Calculated properties

## SbN9 (R-3, rhombohedral), under 2 GPa
GW (G₀W₀@HSE06) results
theoretical Eg^dir: 4.858 eV
median optical excitation energy: 8.039 eV

## Li7TaO6 (R3, rhombohedral), shear strain of +3% between the [11-20] and [1-100] directions
DD-r²SCANH results
theoretical Eg^dir: 7.799 eV

## Ba5SrTi4O14 (Amm2), +1% uniaxial strain along [001]
DFT-HSE06 results
theoretical Eg^dir: 3.376 eV

## Cs4Cu2PSb (Amm2, orthorhombic)
DSH results
theoretical Eg^dir: 2.224 eV

## cooperite (platinum monosulfide), +1.5% biaxial strain in (001), no Poisson relaxation
WC results
theoretical Eg^dir: 0.325 eV
expt.: unstrained PtS (P42/mmc): optical gap = 0.8 eV (298 K)

## Cd2Hg2STe3 (P3m1, trigonal), +1% biaxial strain in (0001), no Poisson relaxation
PBE0-1/3+SOC results
theoretical Eg^dir: 1.068 eV
E_strained − E_unstrained: 2.043 meV atom⁻¹
mean in-plane stress σ∥ (positive = tensile): 0.990 GPa

## C26H28N4O2 (P21/c, monoclinic)
rVV10 results
theoretical Eg^dir: 1.936 eV

## Bi2Sb2Se3Te3 (R3m)
DFT-HSE06 results
theoretical Eg^dir: 0.517 eV

## GeSeO (P31)
DFT-HSE06 results
theoretical Eg^dir: 2.985 eV
harmonic mean of the directional hole effective masses: 0.971 m_0

## Cd4Hf3SnO12 (P-1), +1.5% uniaxial strain along [001]
DFT-HSE06 results
theoretical Eg^dir: 3.718 eV
median optical excitation energy: 9.667 eV

## ZnTiF6 (Fm-3m), at 12 GPa
LC-ωPBE results
theoretical Eg^dir: 12.09 eV

## Zn5HgSe3Te3 (P3m1)
MN12-SX results
theoretical Eg^dir: 1.212 eV

## C16H4Cl4N4 (P-1, triclinic), under biaxial strain of +1% in the (010) plane
evGW0@r²SCAN results
theoretical Eg^dir: 3.325 eV

## C12H18Cd2Cl4N6S2 (P-1, triclinic)
HSE06+D3 results
theoretical Eg^dir: 4.378 eV

## vanadium oxyphosphate (P4/nmm, tetragonal), relaxed from P4/n
DFT-HSE06 results
remark: doubtful: it relaxed to a cell whose proportions differ from the given one's by over 8%
theoretical Eg^dir: 3.458 eV
G_Hill: 28.15 GPa
E_VRH: 70.34 GPa
elastic stiffness coefficient c11: 264.2 GPa
elastic stiffness coefficient c12: 94.33 GPa
elastic stiffness coefficient c13: 7.00 GPa

## SiC2N4 (Pn-3m, cubic), under biaxial strain of +3.6% in the (111) plane
DFT-PBEsol results
theoretical Eg^dir: 4.147 eV

## CaInSbSe (R3m, rhombohedral)
DFT-HSE06 results
theoretical Eg^dir: 1.251 eV

## beta-yttrium pyrosilicate (C2/m, monoclinic)
DFT-PBEsol results
theoretical Eg^dir: 4.860 eV

## SrPtBr6 (R-3, rhombohedral)
PBE0-1/3 results
theoretical Eg^dir: 3.890 eV

## wurtzite-stannite Cu2ZnGeS4 (Pmn21)
DFT-r2SCAN results
theoretical Eg^dir: 0.916 eV
expt.: smallest direct gap = 2.38 eV (300 K, electrolyte electroreflectance)

## InGa5Al2As8 (C2, monoclinic), under 1.5 GPa
DFT-HSE06 results
theoretical Eg^dir: 1.543 eV
harmonic mean of the directional hole effective masses: 0.172 m_0

## C4H4N6S2 (C2/c, monoclinic), under 2 GPa
DSH results
theoretical Eg^dir: 6.174 eV

## In3Al2As2Sb3 (Cm, monoclinic), under biaxial strain of +1% in the (001) plane
DFT-HSE06 results
theoretical Eg^dir: 0.774 eV
E_strained − E_unstrained: 1.736 meV atom⁻¹
mean in-plane stress σ∥ (positive = tensile): 0.927 GPa

## beta-tridymite silicon dioxide (P63/mmc, hexagonal), shear strain of +1.5% between the [11-20] and [0001] directions
DFT-HSE06 results
theoretical Eg^dir: 7.184 eV
E_strained − E_unstrained: 0.586 meV atom⁻¹
shear stress: 0.740 GPa
expt.: unstrained SiO2 (P42/mnm): optical gap = 8.75 eV (single crystal, 290 K, optical absorption threshold)